First-principles data

Task: estimate the PET-OMat-S (machine-learned potential) result for trigonal SnGe₂Te₃ [No. 164].
Answer: volume 28.9 Å³/atom

Q: What does PBE give for rhombohedral vanadium trioxide (V₂O₃) [No. 166] (-1.6% (0001) biaxial strain)?
A: The DOS near EF (about ±0.2 eV) is 0.438 states/eV per atom.

Task: estimate the r2SCAN result for orthorhombic Sr₂ZrHfO₆ [No. 38] (under 6 GPa) (remark: doubtful).
Answer: hole effective mass (harmonic mean over directions) 1.311 m_0

Task: estimate the revTPSS result for cubic CoPt [No. 221].
Answer: volume 13.2 Å³/atom
In experiments on CoPt (P4/mmm), the volume is 13.34 Å³/atom (diffraction).

Task: estimate the PBEsol result for orthorhombic Tl₄AgInH₈ [No. 65].
Answer: DOS near EF (about ±0.4 eV) 0.209 states/eV per atom

Task: estimate the PBEsol result for tetragonal In₂GaPAs₂ [No. 115] (+1% (001) biaxial strain).
Answer: a-axis lattice constant 4.186 Å, lattice parameter c 17.52 Å, density ρ 5.195 g/cm^3, average nearest-neighbor distance ⟨dNN⟩ 2.524 Å, shortest Ga–neighbor distance in the first coordination shell 2.435 Å and longest Ga bond length in the first coordination shell 2.486 Å

Task: estimate the PBEsol result for monoclinic In₂HfGeO₇ [No. 8].
Answer: conduction-band effective mass 0.37 m_0

Q: What does PBE give for orthorhombic TiWO₅ [No. 31] (fixed HfWO₅ cell)?
A: The average nearest-neighbor distance ⟨dNN⟩ is 1.830 Å and the avg. NN distance at the Ti site (5 neighbors) is 2.036 Å.

Q: What does PBE give for Dy5Co2B6 [R-3m]?
A: The E_f is -0.54 eV/atom.

Task: estimate the BLYP result for monoclinic Pb₃Ti₂SnO₉ [No. 8].
Answer: conduction-band effective mass 1.13 m_0

Task: estimate the PBE result for hexagonal Ta₂VN₃ [No. 174] (-0.75% (0001) biaxial strain).
Answer: E_strained − E_unstrained 2.695 meV/atom and average in-plane stress (σxx + σyy)/2 (tensile > 0) -4.971 GPa

Q: What does PET-OMat-S (machine-learned potential) give for cubic Ag₃AuCl₄ [No. 215]?
A: The volume is 27.6 Å³/atom.

Q: What does PBE give for orthorhombic Ta₂AuPd [No. 47]?
A: The E_f is -0.17 eV/atom.

Q: What does PBEsol give for NbReS2Se2 [P-6m2]?
A: The DOS near EF (about ±0.2 eV) is 0.703 states/eV per atom.

Q: What does PBE+D3(BJ) give for trigonal NbWS₂Se₂ [No. 156] (-2.4% (0001) biaxial strain)?
A: The a-axis lattice constant is 3.207 Å, the lattice parameter c is 12.40 Å, the density ρ is 7.502 g/cm^3, the average nearest-neighbor distance ⟨dNN⟩ is 2.464 Å, the shortest Se–neighbor distance in the first coordination shell is 2.531 Å and the longest Se bond length in the first coordination shell is 2.568 Å.

Task: estimate the r2SCAN result for PdBi2MnO6 [C2/c].
Answer: maximum atom-resolved spin moment 4.200 μB

Task: estimate the r²SCAN+rVV10 result for 3R-tantalum disulphide [No. 160] (R3m configuration 1 prior to optimization).
Answer: DOS near EF (about ±0.2 eV) 0.699 states/eV per atom and mean Fermi speed 2.873 10⁵ m/s

Task: estimate the PBEsol result for tetragonal LaYAl₂O₆ [No. 121] (+2% (100) biaxial strain).
Answer: lattice parameter c 7.689 Å, density ρ 5.859 g/cm^3, average nearest-neighbor distance ⟨dNN⟩ 2.008 Å, shortest O–neighbor distance in the first coordination shell 1.898 Å, longest O bond length in the first coordination shell 1.925 Å and strain component in the direction normal to (100) -1.234 %

Task: estimate the PET-OMat-S (machine-learned potential) result for hexagonal Hf₄AlN₃ [No. 194].
Answer: B0 189 GPa

Task: estimate the PET-OMat-S (machine-learned potential) result for MnPtPd2Ni4 [P4mm].
Answer: polycrystalline shear modulus in the Voigt-Reuss-Hill approximation 74.44 GPa, VRH Young's modulus 194.1 GPa, elastic stiffness constant C11 232.2 GPa, elastic stiffness constant C12 137.3 GPa, elastic stiffness constant C13 133.1 GPa and elastic stiffness constant C33 215.5 GPa

Task: estimate the PBEsol result for a two-dimensional crystal of HSnPSe₃.
Answer: CBM depth below vacuum 3.90 eV

Q: What does PBEsol give for tetragonal AgNi₃Al₄ [No. 123]?
A: The E_f is -0.53 eV/atom.

Q: What does PET-OMat-S (machine-learned potential) give for rocksalt hafnium(III) nitride?
A: The polycrystalline longitudinal sound velocity is 5.628 km/s, the transverse sound velocity vt of the polycrystalline aggregate is 3.134 km/s and the elastic-constant Debye temperature TD is 458.3 K.
Measurements on HfN (Fm-3m) find a Debye temperature of 421 K (calorimetric).

Task: estimate the HSE06+D3(BJ) result for rhombohedral In₄AlP₂Sb₃ [No. 160].
Answer: theoretical VBM–CBM gap 0.00 eV